DFT results

[GGA-PBEsol] ZnGa2O4 in Imma, #74 (remark: without LO-TO splitting): maximum zone-center phonon frequency (no LO-TO splitting) = 696 cm^-1; vs expt.: ZnGa2O4 (Fd-3m): highest zone-centre phonon 714 cm⁻¹ (Raman)
[vdW-DF3-opt2] ZrTa5 in Cmmm, #65: N(E) within ~0.2 eV of EF = 1.519 states/eV per atom
[r2SCAN+D3(BJ)] Ba5SrB2P2O6 in P-6m2, #187: theoretical Eg = 1.96 eV
[GGA-PBEsol] Cs2Sn2O3 in R-3m, #166: theoretical minimum vertical band gap = 0.838 eV
[PET-OMAD-S (machine-learned potential)] MgSnBi2 in I-42d, #122: incompressibility = 34 GPa
[r2SCAN-L] BaTiRhP2 in F222, #22: volume = 20.8 A^3/atom
[GGA-PBEsol] TaV2N3 in P6_3mc, #186: formation energy from the elements = -0.92 eV/atom
[HSE06] BaSrPdAg in Amm2, #38: lowest optical-branch frequency at the BZ center (negative for an imaginary mode) = 59.31 cm^-1
[HISS] Pd2CuAl in Fmmm, #69: N(E) within ~0.4 eV of EF = 0.203 states/eV per atom
[r²SCAN] SrCuH3 in Cmc2_1, #36 (remark: without LO-TO splitting): maximum zone-center phonon frequency (no LO-TO splitting) = 1572 cm^-1
[GGA-PBEsol] SrCaNBr in P6_3mc, #186 (remark: without LO-TO splitting): maximum zone-center phonon frequency (no LO-TO splitting) = 465 cm^-1
[r2SCAN+SOC] Ti2TaV3C4 in C2, #5: volume = 11.5 A^3/atom
[r²SCAN] In2GaAlP4 in P-4m2: volume = 22.9 A^3/atom
[r2SCAN+rVV10] Ti3Se in Cmcm, #63: N(E) within ~0.2 eV of EF = 0.688 states/eV per atom
[r²SCAN] BeZnO2 in I-42d, #122, +1% biaxial strain in the (100) plane: strain energy = 1.224 meV/atom, average in-plane normal stress (+ tensile, − compressive) = 2.299 GPa
[WC] TiMoCo2 in Cmmm, #65: N(E) within ~0.2 eV of EF = 1.079 states/eV per atom, average Fermi velocity = 3.353 10⁵ m/s